Computed values

Task: estimate the BEEF-vdW result for zircon VErO4.
Answer: mean atomic volume 13.5 Å3/atom
As measured, it has a volume of 13.17 Å³/atom (diffraction).

Task: estimate the vdW-DF-cx result for rocksalt KCl.
Answer: speed of sound for longitudinal waves 3.88 km s⁻¹, transverse sound velocity 2.21 km s⁻¹ and T_Debye 225 K
In experiments on it, the longitudinal speed of sound is 4.09 km/s, the transverse speed of sound is 2.18 km/s (sylvite, isotropic polycrystalline average) and the Debye temperature is 230 K (approximate).

Task: estimate the LDA result for GaPd2 (Pnma, orthorhombic).
Answer: mean atomic volume 13.9 Å3/atom
In the lab, GaPd2 (Pnma) shows a volume of 14.54 Å³/atom (diffraction).

Task: estimate the optB88-vdW result for Na2Ti3O7 (P21/m).
Answer: formation energy -3.03 eV atom⁻¹
Experiment gives Na2Ti3O7 (P21/m) a formation enthalpy of -3479.8 kJ/mol (monoclinic, 298.15 K).

Q: What does PET-OMATPES (a learned potential that was trained on r2SCAN), at its own relaxed structure and not DFT's give for half-Heusler SnPdHf?
A: The formation energy is -0.78 eV atom⁻¹.

Q: What does r2SCAN give for gamma-CuTi-type AgZr?
A: The formation energy is -0.12 eV atom⁻¹.

Q: What does rev-vdW-DF2 give for layered perovskite Sr2RuO4 (I4/mmm)?
A: The bulk elastic modulus is 147 GPa.

Task: estimate the RPBE result for mullite-type Ga4Bi2O9.
Answer: shear modulus (isotropic average) 46.4 GPa, aggregate Young's modulus 116 GPa, isotropic Poisson ratio ν 0.252, C11 116 GPa, C12 53.9 GPa and C13 41.7 GPa